Simulation summary

PET-MAD-S 1.6 (machine-learned potential) predicts that NaIrSe₂ in R3m has a heat of formation of -0.7 eV atom⁻¹.

r2SCAN+SOC predicts that NbCu in P4/mmm has a density of states within about 0.2 eV of the Fermi energy of 0.840 states/eV per atom and an average Fermi velocity of 5.163 10⁵ m/s.

PET-OMat-S (machine-learned potential) gives MgLa₂InN in P4/mmm a heat of formation of -0.8 eV atom⁻¹.

Experimentally, unstrained InP (zincblende, F-43m) has a highest zone-centre phonon of 308.2 cm⁻¹ (4.2 K, quoted from earlier work). LDA+SOC predicts that zinc-blende InP in F-43m (+2% biaxial strain in the (110) plane, other dimensions held) (remark: without LO-TO splitting) has a highest-frequency Γ mode without LO–TO splitting of 290 cm-1.

r2SCAN meta-GGA predicts that Ti₂InC in R3m has a density of states within about 0.2 eV of the Fermi energy of 0.295 states/eV per atom and an average Fermi velocity of 4.629 10⁵ m/s.

PET-MAD-S 1.6 (machine-learned potential) gives RhSn₂ in Fm3̄m a Hill shear modulus of 32.50 GPa, an E_VRH of 87.82 GPa, an elastic constant C11 of 143.7 GPa, an elastic constant C12 of 75.54 GPa, an elastic constant C44 of 31.48 GPa and a Poisson's ratio (Hill) of 0.351.

GGA-PBEsol predicts that Cu2CdSiS4 in I-42m (remark: doubtful) has a low-frequency dielectric constant of 11.

PBEsol+D3(BJ) predicts that Au₂HgSiSSe₃ in Cm (at the lattice parameters of Ag₂HgSiSSe₃) has a calculated VBM–CBM gap of 0.2 eV.